DFT results

SevenNet-l3i5 (machine-learned potential) predicts that zirconium mononitride (P6_3/mmc, No. 194) (-2% [1-100] uniaxial strain) has a lowest zone-center optical phonon frequency (negative if imaginary) of 167.9 cm⁻¹. DFT-PBEsol predicts that Al8As7Sb (Pm, No. 6) (under biaxial strain of -1% in the (001) plane) has a lowest zone-center optical phonon frequency (negative if imaginary) of 50.82 cm⁻¹. PET-OMat-S (machine-learned potential) predicts that FePb2 (P4_2/mnm, No. 136) has a lowest zone-center optical phonon frequency (negative if imaginary) of 19.26 cm⁻¹. DFT (LDA) predicts that alpha-gallium orthophosphate (P3_121, No. 152) has a lowest zone-center optical phonon frequency (negative if imaginary) of 48.95 cm⁻¹, an average high-frequency dielectric constant of 2.781, a long-wavelength index of refraction (isotropic average) of 1.668 and a refractive index difference ne − no of 0.020. In the lab, GaPO4 (P3121) shows an electronic permittivity of 2.57 (optical) and a refractive index of 1.603 (quartz type, at 589 nm). DFT (LDA) gives CuAu-ordered GaAlN2 (P-4m2) a lowest zone-center optical phonon frequency (negative if imaginary) of 253.8 cm⁻¹. SevenNet-l3i5 (machine-learned potential) gives MgHgZnTe3 (P3m1, No. 156) a lowest zone-center optical phonon frequency (negative if imaginary) of -47.23 cm⁻¹. PET-OMAD-S (machine-learned potential) gives GeBi2Se2Te2 (Imm2, No. 44) a lowest zone-center optical phonon frequency (negative if imaginary) of -92.28 cm⁻¹. DFT-PBEsol gives Li2MgCd (P6_3/mmc, No. 194) a lowest zone-center optical phonon frequency (negative if imaginary) of -41.89 cm⁻¹. DFT-r2SCAN gives ZrTiN2 (P-6m2, No. 187) (under biaxial strain of -0.75% in the (0001) plane) a lowest zone-center optical phonon frequency (negative if imaginary) of 209.8 cm⁻¹. SevenNet-l3i5+D3(BJ) (machine-learned potential) gives ZnSnO2 (P4/nmm) a lowest zone-center optical phonon frequency (negative if imaginary) of 16.42 cm⁻¹. EAM (force field) predicts that Ni2Co5Pt3 (P3m1, No. 156) has a lowest zone-center optical phonon frequency (negative if imaginary) of 33.66 cm⁻¹. MACE-MPA-0 (machine-learned potential) predicts that CoAgAl2 (P4/mmm, No. 123) has a lowest zone-center optical phonon frequency (negative if imaginary) of 83.69 cm⁻¹. Stillinger-Weber (force field) gives Zn2SeTe (R3m) a lowest zone-center optical phonon frequency (negative if imaginary) of 76.21 cm⁻¹. MACE-MPA-0 (machine-learned potential) gives PbCaSb4O12 (P-31m) a lowest zone-center optical phonon frequency (negative if imaginary) of 61.22 cm⁻¹. PET-MAD-S 1.6 (machine-learned potential) gives Al3As2Sb (P3m1, No. 156) (-0.75% [0001] uniaxial strain) a lowest zone-center optical phonon frequency (negative if imaginary) of 54.44 cm⁻¹. PET-MAD-S 1.6 (machine-learned potential) gives Cu2CdTiS4 (I-42m) (-2.25% biaxial strain in the (110) plane, other dimensions held) a lowest zone-center optical phonon frequency (negative if imaginary) of 47.33 cm⁻¹.